Computed values

[HSE06] Fe2NiSn (P4/mmm): net moment = 1.6 μB/atom
[r²SCAN] HfNbInC (P-3m1): energy of formation = -0.7 eV/atom
[optB86b-vdW] Ag1 In1 Pd1 Zn1 (F-43m): volume = 17 Å³/atom
[PET-OMAD-S (machine-learned potential)] B11 TiAu (P4/nmm): volume = 16 Å³/atom; vs experiment: TiAu (Pm-3m): volume 17.23 Å³/atom (diffraction)
[SOGGA11] MgIn2GaSn2 (Ibam) (remark: doubtful: it includes the strain energy of another functional's geometry): energy of formation = -0.1 eV/atom
[HISS+SOC] C2 F3 N1 (P2_1/c), P = 1.5 GPa (remark: doubtful): mean electron mass = 2.84 m_e
[r²SCAN] Ni2 Si4 Ti1 V1 (P4/mmm), ordered P4/mmm structure with 33% unlike-atom pairs: lattice constant a = 3.788 Å, lattice constant c = 6.794 Å, density = 5.596 g/cm³, mean distance to the nearest neighbour = 2.521 Å
[PET-OMAD-S+D3(BJ) (machine-learned potential)] Hf1 Mo2 O8 (P-3m1) (remark: without LO-TO splitting): top optical phonon = 1009 cm-1
[PBEsol] hexagonal LiO (P6_3/mmc), -1.5% (10-10) biaxial strain: energy relative to the unstrained cell = 2.596 meV/atom, mean in-plane stress, positive in tension = -2.871 GPa
[PBEsol] Pb3 Se4 (Pbam) (remark: doubtful: it relaxed to a cell whose proportions differ from the given one's by over 8%): reflectance at 589 nm = 41.84 %, refractive index at 589 nm = 4.222, extinction coefficient at 589 nm = 1.331, refractive index at 193 nm = 0.913, extinction coefficient at 193 nm = 1.817
[OFR2] Ga2 Ir1 (Fm-3m): calculated band gap = 0.0 eV
[PBEsol] C3 Ge1 Si4 (Pm): shortest distance from Ge to its first shell of neighbours = 2.250 Å, longest distance from Ge to its first shell of neighbours = 2.282 Å
[r²SCAN] V2GaC (P63/mmc): lattice constant a = 2.917 Å, lattice constant c = 12.79 Å, density = 6.471 g/cm³, mean distance to the nearest neighbour = 2.180 Å; vs experiment: a = 2.93, c = 12.84 Å (MAX phase), density 6.39 g/cm³ (theoretical density from lattice parameters)
[r²SCAN] Co1 Mo1 Zr4 (I422): density of states within about 0.2 eV of the Fermi level = 1.223 states/eV per atom
[HSE06] Al5 Ni4 Ti1 (P4/mmm), +2% (001) biaxial strain, out-of-plane dimension fixed: density of states within about 0.2 eV of the Fermi level = 0.293 states/eV per atom
[rVV10] C7H8O2Te (P-1): energy of formation = -0.2 eV/atom